Computed values

* NiSrGe (space group Pnma): DFT-r2SCAN density 5.38 g/cm³, energy above competing phases -33 meV/atom, cohesive energy 3.99 eV/atom, states at Fermi level 0.54 per eV per atom
* CdK2I2F2 (space group I4/mmm), (0 0 1)-oriented surface: r²SCAN+rVV10 semilocal electron affinity 3.56 eV, semilocal ionisation energy 6.61 eV
* LaSi (space group Cmcm): DFT-r2SCAN volume 25.9 Å³/atom; vs expt.: LaSi (Pnma): volume 25.16 Å³/atom (diffraction)
* Zn2HgF6 (space group Pbcn): r²SCAN+rVV10 density-of-states mass of the electrons 0.47 mₑ, electron mass in the lightest direction 0.45 mₑ, electron mass in the heaviest direction 0.53 mₑ, electrons' distance to the next band at their edge 0.64 eV, density-of-states mass of the holes 25.70 mₑ, hole mass in the lightest direction 11.39 mₑ
* CdZnSiS4 (space group I-4): DFT-PBEsol volume 21.0 Å³/atom
* HgKSbS3 (space group P2_1/c): r²SCAN+rVV10 formation energy -0.62 eV/atom
* HfPdF8 (space group C2/m): r²SCAN+rVV10 net magnetic moment 0.00 μB/atom
* AuCu3-type ThSn3 (space group Pm-3m): DFT-PBE density 9.05 g/cm³, energy above competing phases -21 meV/atom, cohesive energy 4.39 eV/atom, states at Fermi level 0.76 per eV per atom; vs expt.: density 9.3 g/cm³ (L12, 298 K, X-ray powder diffraction)